First-principles data

Formula  Space group  Case  Functional  Computed band-gap energy [eV]  observed
HfZrSiGeTe8  -  sheet, +2% uniaxial strain along a shortest lattice vector  HSE06@PBE  1.4  -
Ga4Se3S  P3m1, no. 156  -  PBE+D3(BJ)  0.9  -
HfZrN2Br2  -  two-dimensional crystal  hybrid DFT (HSE06)  2.8  -
InScNP  P3m1, no. 156  -  GW (G0W0@PBE)  1.7  -
ZnCdGa4O8  F-43m  -1.5% biaxial strain in the (001) plane  DFT (PBEsol)  2.0  -
GaAlSb2  R3m  -  GW (G0W0@PBE)  0.7  -
InGaN2  P3m1, no. 156  -  DFT (LDA)  0.4  In0.5Ga0.5N (alloy, wurtzite, P63mc): band gap = 1.75 eV (film, 295 K, optical absorption)
MgPbS2  P-4m2, no. 115  lattice parameters set to MgHgS2 values  TPSS  0.4  -
Al3PAs2  Imm2, no. 44  uniaxially strained by -1% along [010]  DFT (PBEsol)  1.3  -
SnGe3  P-4m2  +2% biaxial strain in the (100) plane  DFT (PBE)  0.0  -
Sn2SbVO6  Amm2, no. 38  -  hybrid DFT (HSE06)  1.9  -
InAlSb2  P3m1, no. 156  lattice parameters set to InGaSb2 values  DFT (PBEsol)  0.4  -
h-ScN  P63/mmc  -  HSE03  1.3  ScN (Fm-3m): band gap = 0.9 eV
In2GaAlO6  P-6m2  -  HSE06@PBE  3.4  -
ScGaN2  P3m1  on the lattice of InGaN2  hybrid DFT (HSE06)  3.4  -
ZrSnS4  -  two-dimensional crystal  HSE06@PBE  1.1  -